Simulation summary

At the PBEsol level, cubic Ag3PS4 in P-43m ((111)-plane biaxial strain: +0.5%) shows an average volume per atom of 21.0 Å^3/atom. Experiment gives unstrained Ag3PS4 (Pmn21) a volume of 21.32 Å³/atom (diffraction).
According to r2SCAN, cubic Ag3TaTe4 in P-43m has an average volume per atom of 33.5 Å^3/atom.
According to HSE06, monoclinic AuAgSb4 in P2/m has an average volume per atom of 25.1 Å^3/atom.
At the HSE06 level, monoclinic Pb7Sn3 in C2/m shows an average volume per atom of 29.9 Å^3/atom.
According to PBEsol, monoclinic Ge2STe in Cm ((100)-plane biaxial strain: +1.5%) has an average volume per atom of 23.1 Å^3/atom.
According to r2SCAN, In2Al4P3As3 in P3m1 (-1% biaxial strain in the (0001) plane) has an average volume per atom of 23.1 Å^3/atom.
At the optB88-vdW level, monoclinic MgAg2SnSSe3 in Cm shows an average volume per atom of 26.9 Å^3/atom.
According to BEEF-vdW, rhombohedral SnCu in R-3m has an average volume per atom of 19.8 Å^3/atom. Experimentally, SnCu (P63/mmc) has a volume of 19.33 Å³/atom (diffraction).
At the PET-OMat-S (machine-learned potential) level, tetragonal Rb2CrBr4 in I4/mmm shows an average volume per atom of 35.0 Å^3/atom.
According to LDA, monoclinic KNaHOCl in Pm has an average volume per atom of 16.4 Å^3/atom.
At the r2SCAN level, tetragonal RuRhAu2 in I-4m2 shows an average volume per atom of 15.4 Å^3/atom.
At the HSE06 level, monoclinic Mg4VPAs6 in Cm shows an average volume per atom of 24.6 Å^3/atom.
According to HSE06, monoclinic Ca2O2Cl3 in C2/m (-1% [100] uniaxial strain) has an average volume per atom of 23.0 Å^3/atom.
At the r2SCAN level, monoclinic ScHf3Zr in Cm shows an average volume per atom of 22.8 Å^3/atom.
At the HSE06 level, tetragonal SrAg2S2 in I4_1/amd (-1% [110] uniaxial strain) shows an average volume per atom of 24.2 Å^3/atom.
According to HSE06, hexagonal WMoTiC3 in P-6 has an average volume per atom of 10.3 Å^3/atom.
According to LDA, tetragonal Hf2Te in I4/mmm has an average volume per atom of 20.8 Å^3/atom.
At the HSE06 level, orthorhombic WRu2Ir in Cmcm shows an average volume per atom of 13.9 Å^3/atom.
According to PBEsol, tetragonal PdFeOTe in P4/nmm (at p = 1.5 GPa) has an average volume per atom of 15.3 Å^3/atom.
At the r2SCAN level, rhombohedral Cu3Pd in R-3m shows an average volume per atom of 12.6 Å^3/atom. Experiment gives Cu3Pd (P4/mmm) a volume of 12.50 Å³/atom (diffraction).
According to rVV10, trigonal Hf2Se3Te in P3m1 (-0.75% [1-100] uniaxial strain) has an average volume per atom of 27.0 Å^3/atom.
At the PET-OMat-S (machine-learned potential) level, monoclinic Si in C2/m (at p = 2 GPa) shows an average volume per atom of 20.7 Å^3/atom. Experiment gives Si (Fd-3m) at ambient pressure a volume of 20.02 Å³/atom (diffraction).
According to MACE-MPA-0 (machine-learned potential), monoclinic CaGeSe2 in Pm has an average volume per atom of 25.7 Å^3/atom.
At the PBEsol level, tetragonal In2GeS in I-42d shows an average volume per atom of 27.4 Å^3/atom.